First-principles data

With GGA-PBE, we obtain for the scandium chromium silicide ScCr₂Si₃ (I4/mmm, no. 139) a magnetic moment of 0.1 μ_B/atom.
Calculations on Ge₃S₂Se (Immm, no. 71) with GGA-PBEsol (remark: without LO-TO splitting) yield a maximum zone-center phonon frequency (no LO-TO splitting) of 212 cm-1.
Calculations on α-LaB₃O₆ (+1.2% biaxial strain in the (001) plane) with HSE06@PBE yield a computed bandgap energy of 7.9 eV.
With B3LYP, we obtain for w-BN (P6₃mc, no. 186) a computed bandgap energy of 7.3 eV. Measurements on BN (h-BN, P63/mmc) find a band gap of 6.1 eV.
Calculations on Ga₂TeSe (P3m1, no. 156) with LDA (remark: doubtful: the gap is so narrow that the bands may be inverted) yield an electron effective mass of 0.08 m0.
With rigid-ion Morse (force field), we obtain for ZrGeO4 (P2/c) an average volume per atom of 12 Å^3/atom. Measurements on ZrGeO4 (I41/a) find a volume of 10.41 Å³/atom (diffraction).
Calculations on AlInGa2O6 (R3) with GGA-PBE yield an electron effective mass of 0.25 m0.
Calculations on intermetallic ScAuZn (P6₃/mmc, no. 194) with PET-MAD-S 1.6 (machine-learned potential) yield a compression modulus of 102 GPa.